Calculated properties

We ran G0W0 with the Bethe-Salpeter equation (from r2SCAN) on β-GaAlO3 (remark: estimated for the indirect exciton, with the direct one at 5.93 eV) and found that its theoretical E_g^opt (G0W0+BSE) is 5.80 eV. Experimentally, GaAlO3 (alloy, R-3c) has a band gap of 6.45 eV (film, XPS energy-loss onset).
We ran G0W0 with the Bethe-Salpeter equation (from r2SCAN) on danburite (CaSi2B2O8) and found that its theoretical E_g^opt (G0W0+BSE) is 8.29 eV, its G0W0-BSE energy of the first direct exciton is 8.29 eV and its theoretical exciton binding energy included in the optical gap is 0.88 eV.